Calculated properties

Ga$_{2}$Te$_{3}$ (space group Imm2) by CHGNet 0.3.0 (machine-learned potential) -> compression modulus 16 GPa
CoGeO$_{3}$ (space group R32) by r2SCAN meta-GGA -> compression modulus 215 GPa
MnCo$_{3}$Pt$_{2}$Ni$_{2}$ (space group P$\bar{4}$m2) by r2SCAN meta-GGA -> compression modulus 207 GPa
Na$_{2}$BePbP$_{2}$ (space group P3m1) by SevenNet-l3i5 (machine-learned potential) -> compression modulus 36 GPa
Ga$_{2}$Al$_{4}$AsSb$_{5}$ (space group P3m1) by GAM -> compression modulus 44 GPa
Fe$_{3}$Se$_{3}$S (space group R$\bar{3}$m) by DFT (PBEsol) (remark: doubtful) -> compression modulus 82 GPa
CaPt$_{2}$ZnSn (space group P4/nmm) by HSE06 hybrid DFT -> compression modulus 96 GPa
Cu4N (space group Pm-3m), on the lattice of Co4N by MACE-MPA-0 (machine-learned potential) -> compression modulus 257 GPa
AsSeCl (space group P2$_{1}$/m) by DFT-LDA -> compression modulus 31 GPa
Sr$_{4}$CaZn (space group P4/mmm) by DFT (PBEsol) -> compression modulus 16 GPa
ordered Ba$_{0.5}$Sr$_{0.5}$Si$_{2}$ (space group P2/m) by SevenNet-0 (machine-learned potential) -> compression modulus 50 GPa
SrRh2Se6 (space group P-31m) by r2SCAN meta-GGA -> compression modulus 75 GPa
NbAs (space group I4$_{1}$md), on the lattice of NbP by r2SCAN meta-GGA -> compression modulus 257 GPa [measured: NbAs (tetragonal, I41md): bulk modulus = 179.6 GPa (powder, 300 K, high-pressure XRD)]
NbCoSi (space group Imma) by MACE-MPA-0 (machine-learned potential) -> compression modulus 270 GPa
W$_{3}$Pt$_{2}$Ni (space group P4/mmm) by HSE06 hybrid DFT -> compression modulus 317 GPa
ScOF (space group R$\bar{3}$m) by HSE06 hybrid DFT -> compression modulus 156 GPa